First-principles data

| Compound | Symmetry | System | experiment | Method | Remark | Result |
|---|---|---|---|---|---|---|
| NaBC | No. 187 | B-site Ge, 1 in 12 | - | DFT-r2SCAN | - | substitution energy E<sub>sub</sub> 2.81 eV |
| GeSi<sub>5</sub>C<sub>5</sub>Sn | No. 143 | - | - | DFT-HSE06 | - | calculated maximum gap around the Fermi energy 2.585 eV; calculated energy separation between the highest filled and lowest empty states 2.585 eV |
| Ga<sub>3</sub>AlAg<sub>4</sub>Se<sub>8</sub> | No. 1 | - | - | DFT-r2SCAN | - | ΔH<sub>f</sub> -0.59 eV atom⁻¹ |
| NiCo<sub>2</sub>Ta | No. 119 | (100) slab, 3.6 Å film | - | vdW-DF-cx | - | net magnetic moment μ 0.17 μ_B/atom |
| Ni$_{2}$Si$_{2}$Sm | I4/mmm, no. 139 | - | - | DFT-PBEsol | - | calculated E<sub>g</sub> 0.00 eV |
| PoSbBr | P3m1 | sheet, 3 layers | - | r2SCAN+D3(BJ) | - | calculated E<sub>g</sub> 0.00 eV |
| SrGeN2 | P21/c | (001) surface, 10.5 Å film | - | optB88-vdW | - | E<sub>vac</sub> − E<sub>VBM</sub> 3.44 eV |
| PtSbAs | No. 198 | (001) slab, 6.2 Å film | - | N12-SX | - | calculated E<sub>g</sub> 0.69 eV |
| ZnKRbGe | No. 38 | K-site Ba, 1 in 8 | - | DFT-r2SCAN | - | cell length a 6.070 angstrom; b 10.69 angstrom; c-axis length 8.044 angstrom; ⟨d<sub>NN</sub>⟩ (dopant site, 15-fold coordination) 3.893 angstrom; ΔV<sub>atom</sub>/V<sub>atom</sub> -1.034 % |
| δ-GaSe | P63mc | Al substituting for Se (site 3 of 4), 1 in 24 | GaSe (P63mc): band gap 2.3 eV (film, 3 layers, 77 K, scanning tunnelling spectroscopy) | HSE06+D3(BJ) | doubtful: the cells may be in different spin or electronic states, so their differences needn't come from the stated change | calculated maximum gap around the Fermi energy 0.872 eV; calculated energy separation between the highest filled and lowest empty states 0.000 eV; net magnetic moment of the simulation cell (spin only) 0.000 μ_B; largest local magnetic moment (spin contribution) 0.000 μ_B |
| Y<sub>6</sub>CSe<sub>5</sub> | No. 12 | neutral Se monovacancy (site 2 of 3), 36-atom cell | - | DFT-r2SCAN | - | average outward displacement of the defect's nearest neighbors -0.081 angstrom; maximum displacement of a host atom from its unrelaxed position 0.098 angstrom |
| Al<sub>2</sub>NbTi<sub>5</sub>C<sub>4</sub> | No. 156 | - | - | r2SCAN+SOC | - | electronic density of states near the Fermi level (within about 0.4 eV) 0.318 states/eV per atom |